First-principles data

Task: estimate the G0W0 with spin-orbit coupling result for bismuth(III) sulfate (Bi2(SO4)3) in R-3.
Answer: calculated energy gap 6.0 eV

Q: What does r2SCAN give for a H_i center in Ni2 Si2 U1 in I4/mmm?
A: The binding energy of a single interstitial H atom is -0.36 eV, the volume occupied by a single inserted H atom is 2.4 Å3 and the H-induced change in net cell magnetic moment (one atom added) is 0.15 μ_B.

Task: estimate the DFT code (r²SCAN) result for beryllium-doped BAs with a dopant concentration of 10^19.34 cm⁻³, grown at 900 °C with anion share 1 and a hydrogen partial pressure of 10^0 bar.
Answer: log10 hole carrier concentration (cm-3) 19.34, acceptor level measured from the valence-band edge 0.0464 eV, log₁₀(solubility/cm⁻³) 19.52 and dopant supersaturation -0.0882 eV

Task: estimate the r²SCAN+rVV10 result for Hf1 Zr1 in Pmma.
Answer: E_form 0.0 eV per atom

Task: estimate the NEVPT2 result for K1 O2 Sc1 in R-3m.
Answer: E(⁴T_2) of Cr³⁺ 1.92 eV and Cr³⁺ ⁴T1(F) band energy 2.91 eV

Q: What does r2SCAN give for sodium fluoride (NaF) in P63/mmc?
A: The mass density is 2.87 g/cm^3, the energy relative to competing phases is 24 meV/atom and the E_coh per atom is 3.91 eV per atom.
In experiments on NaF (Fm-3m), the cohesive energy is 181.8 kcal/mol (experimental atomization energy per formula unit). In experiments on NaF (cubic, Fm-3m), the density is 2.79 g/cm³ (single crystal, 298 K).

Q: What does HSE06 give for β-cadmium uranate?
A: The calculated direct gap Eg^dir is 3.92 eV.

Task: estimate the VASP (PBE, half hole) result for the +0.5% strained H-Si(NH)-Si-F surface dimer.
Answer: Si 2p binding energy shift of the right atom 0.87 eV

Q: What does r²SCAN+rVV10 give for Cu1 Sr1 in R-3m?
A: The mass density is 4.11 g/cm^3, the energy relative to competing phases is -26 meV/atom, the E_coh per atom is 3.08 eV per atom and the density of states at the Fermi energy is 0.51 per eV per atom.

Q: What does HSE06 give for I6 Lu1 Rb3 in P21/c?
A: The calculated direct gap Eg^dir is 4.84 eV.

Q: What does PBEsol barriers and modes in the five-frequency model give for Pb-doped Ag (dilute limit, −0.3 GPa, 295 °C) (remark: positive pressure is hydrostatic tension)?
A: The log₁₀ D_solute (cm²/s) is -15.79.

Q: What does r2SCAN give for Li4SiTe2S2 in Pnma?
A: The E_form is -1.1 eV per atom.

Task: estimate the HSE06 result for Ga1 O2 Tl1 in R32.
Answer: calculated direct gap Eg^dir 3.36 eV

Task: estimate the r2SCAN result for the (100) surface of RaBaPd2P2 in P21.
Answer: specific surface energy 0.7 J m-2

Task: estimate the r2SCAN result for Nd1 O2 Rb1 in R-3m.
Answer: V/N 19 Å³ per atom
Measurements on Nd1 O2 Rb1 (R-3m) find a volume of 18.70 Å³/atom (diffraction).

Q: What does HSE06 give for Ba3 O9 Sn1 Ti2 in P-3m1?
A: The calculated direct gap Eg^dir is 4.16 eV.

Q: What does our DFT code (PBEsol) give for TiN: the TiN(001) surface with 1 Cl and 2 H added, and 1 N removed, structure e822ed?
A: The E_rel (start = 0) is -2.97 eV.

Task: estimate the r2SCAN result for hcp yttrium in P63/mmc (no spin).
Answer: V/N 33 Å³ per atom
When Y (P63/mmc) is measured, the volume is 33.79 Å³/atom (diffraction).

Q: What does r²SCAN+rVV10 give for Be1 H4 Na2 in P21/m?
A: The V/N is 11 Å³ per atom.

Task: estimate the VASP (PBE) result for Si in Ge(001) under +1% strain exposed to I at Δμ_I = −0.39 eV.
Answer: surface free energy γs 0.691 J m-2, avg. surface stress -0.552 N/m, margin to a phase boundary 0.063 eV and ΔE_seg -0.101 eV

Q: What does r²SCAN+rVV10 give for caesium sulfide (Cs2S) in Fm-3m?
A: The calculated direct gap Eg^dir is 2.70 eV.

Q: What does r2SCAN give for P4 Rh6 Sc1 in P-6?
A: The mass density is 8.48 g/cm^3, the energy relative to competing phases is 46 meV/atom, the E_coh per atom is 5.52 eV per atom and the density of states at the Fermi energy is 0.39 per eV per atom.

Q: What does RPBE give for the (111) facet of B6 Co20 Ga3 in Fm-3m?
A: The ΔE_N (RPBE) is -0.08 eV, the ΔE_O (RPBE) is -0.28 eV and the RPBE adsorption energy of N relative to that of O is 0.21 eV.

Q: What does r2SCAN give for In5 U1 in Cmmm?
A: The largest local moment is 2.73 μ_B, the saturation magnetization is 0.00 T, the Fermi-level spin polarization magnitude is 0.0 % and the FM stabilisation energy against the most favourable competing order is -16.8 meV per magnetic atom.

Task: estimate the r²SCAN+rVV10 result for half-Heusler LuPdBi.
Answer: E_form -1.0 eV per atom

Q: What does r²SCAN+rVV10 give for BiAs in R3m?
A: The V/N is 28 Å³ per atom.

Task: estimate the r2SCAN result for Co2 Nb1 Ni1 in P4/mmm.
Answer: V/N 12 Å³ per atom

Q: What does optB86b-vdW give for As4 Cs1 I1 O6 in P6/mmm?
A: The E_form is -1.4 eV per atom.

Task: estimate the PBE result for the (110) surface of LaRhAs in I41md.
Answer: specific surface energy 1.0 J m-2

Task: estimate the PBE result for Ag1 Mg1 Pt8 in Pm.
Answer: E_form -0.2 eV per atom

Task: estimate the r2SCAN result for La1 Na1 Se4 Si1 in Ama2.
Answer: E_form -1.4 eV per atom

Q: What does r²SCAN+rVV10 give for the (001) facet of Ge1 Hf1 Te1 in P4/nmm?
A: The work function Φ is 4.8 eV.